Computed values

We ran MACE-MPA-0 (machine-learned potential) on LaBiAl₂O₆ [R3] ((0001)-plane biaxial strain: +1%) and found that its energy relative to the unstrained cell is 2.744 meV/atom and its mean in-plane stress, positive in tension is 3.808 GPa.

When infinite-layer CaCuO₂ ((110)-plane biaxial strain: +0.8%) is calculated with PBEsol+DMFT, the largest lasting moment of a d shell in the paramagnet is 0.242 μB, the largest instantaneous moment of a d shell is 0.793 μB and the mass enhancement of the quasiparticles is 2.115.

We ran DFT (PBEsol) on NiCu2Si [I-4m2] and found that its lattice constant a is 3.582 Å, its lattice constant c is 6.900 Å, its density is 8.025 g/cm³ and its mean distance to the nearest neighbour is 2.486 Å.

When RbCdClBr2 [P21/m] (+0.75% biaxial strain in the (001) plane) is calculated with HISS, the calculated band gap is 4.8 eV.

When CaMgZn₂In [I-4m2] (using the CaMgZn₂Al cell parameters) is calculated with PET-MAD-S 1.6 (machine-learned potential), the lowest optical phonon at the zone centre (negative if imaginary) is 106.8 cm⁻¹.

We ran DFT (PBEsol) on Li₇Sb [P-6m2] and found that its density of states within about 0.2 eV of the Fermi level is 0.306 states/eV per atom.

We ran DFT (PBEsol) on AuPd₃In₂ [Amm2] and found that its density of states within about 0.2 eV of the Fermi level is 0.311 states/eV per atom, its shear modulus (Hill average) is 34.73 GPa, its Young's modulus (Hill average) is 96.82 GPa, its Drude plasma energy (mean over directions) is 5.584 eV, its resistivity times mean free path, ρλ (mean over directions) is 14.18 10⁻¹⁶ Ω m² and its Poisson's ratio (Hill average) is 0.394.

When Sc₃As₂S [P-3m1] ((0001)-plane biaxial strain: +2.4%) is calculated with DFT (PBEsol), the volume is 19 Å³/atom.

We ran r²SCAN+D3(BJ)-ATM on BeInAlTeSe₃ [P1] (pressurized to 6 GPa) and found that its static permittivity is 9.

When AuIrS₂ [R-3m] (-2% [0001] uniaxial strain) is calculated with RS-DDH, the calculated band gap is 1.8 eV.

We ran r²SCAN+D3(BJ) on Sc₂TiInO [P4/mmm] and found that its net moment is 0.3 μB/atom.

We ran HSE06 hybrid DFT on RaS₂ [C2/c] ((001)-plane biaxial strain: -1.6%) and found that its calculated band gap is 2.8 eV.

When TiNb₃Ru [R3m] is calculated with DFT (PBEsol), the density of states within about 0.4 eV of the Fermi level is 0.902 states/eV per atom, the shear modulus (Hill average) is 54.67 GPa, the Young's modulus (Hill average) is 150.1 GPa, the highest zone-centre vibration of the computed cell is 264.4 cm⁻¹, the energy of mixing from Ti4Ru and Nb4Ru in the R-3m structure is 23.43 meV/atom and the Poisson's ratio (Hill average) is 0.373.

We ran DFT (PBEsol) on Ti₈Fe₂ZnCd [I4/mmm] and found that its density of states within about 0.4 eV of the Fermi level is 0.810 states/eV per atom.

When KNaTiWN4 [I-4] is calculated with DFT (PBEsol), the elastic constant C33 is 72.62 GPa, the elastic constant C44 is 31.39 GPa, the highest zone-centre vibration of the computed cell is 1002 cm⁻¹, the energy of mixing from K2TiWN4 and Na2TiWN4 in the I-4 structure is 18.91 meV/atom, the Poisson's ratio (Hill average) is 0.283 and the longitudinal speed of sound in a polycrystal is 4.666 km/s.

When Ca₃SeC₃ [P-6m2] (-0.75% [0001] uniaxial strain) is calculated with HSE06 hybrid DFT, the volume is 19 Å³/atom.

When HfMnAuRh [F-43m] (using the HfMnRuRh cell parameters) is calculated with PBEsol+DMFT, the largest lasting moment of a d shell in the paramagnet is 3.708 μB and the largest instantaneous moment of a d shell is 3.826 μB.

We ran DFT (PBEsol) on orthorhombic Ga₂Se₃ [Imm2] and found that its volume is 24 Å³/atom. When Ga2Se3 (Cc) is measured, the volume is 24.56 Å³/atom (diffraction).

When Cd2GaPN4 [Pmn21] is calculated with DFT-LDA (remark: doubtful: it includes the strain energy of another functional's geometry), the energy of formation is -0.5 eV/atom.

We ran PET-OMAD-S (machine-learned potential) on ZrWGeSi3 [P4mm] (remark: without LO-TO splitting) and found that its top optical phonon is 344 cm-1.

We ran rVV10 on H₂Cd₂O₃ [P-3m1] (remark: without LO-TO splitting) and found that its top optical phonon is 3631 cm-1.

We ran DFT (PBEsol) on Si₃Ge₂Sn [I-4m2] (pressurized to 2 GPa) (remark: without LO-TO splitting) and found that its top optical phonon is 465 cm-1.

We ran HSE06 hybrid DFT on BeInAlSe₄ [I-4] and found that its calculated band gap is 2.6 eV.

When HgMg₃Se₃Te [P3m1] ((11-20)-plane biaxial strain: -1.2%) is calculated with PET-OMat-S+D3(BJ) (machine-learned potential), the lowest optical phonon at the zone centre (negative if imaginary) is 18.75 cm⁻¹.